SevenNet-l3i5+D3(BJ) (machine-learned potential) gives orthorhombic InGaO3 in Cmc2_1 a volume of 13 Å³/atom. Experiment gives InGaO3 (P63/mmc) a volume of 11.42 Å³/atom (diffraction).
DFT-r2SCAN gives orthorhombic Nb3MoRu2 in Cmmm ((001) biaxial strain, ε = +0.75%) a volume of 16 Å³/atom.
DFT-HSE06 predicts that tetragonal Hg3Zn2Te5 in I-4m2 (+1.2% uniaxial deformation along [001]) has a volume of 33 Å³/atom.
DFT-PBEsol gives TiNiAl2 in Cmcm a volume of 14 Å³/atom.
DFT (LDA) predicts that CoAl2 in P4/mmm has a volume of 14 Å³/atom.
DFT-r2SCAN gives orthorhombic Rb2Li2TeSe in Imma (+2% uniaxial deformation along [001]) a volume of 30 Å³/atom.
DFT-HSE06 gives tetragonal NaCuZnSnSe4 in I-4 a volume of 26 Å³/atom.
DFT-PBEsol predicts that cubic Y6InBiO2 in Fm-3m has a volume of 21 Å³/atom.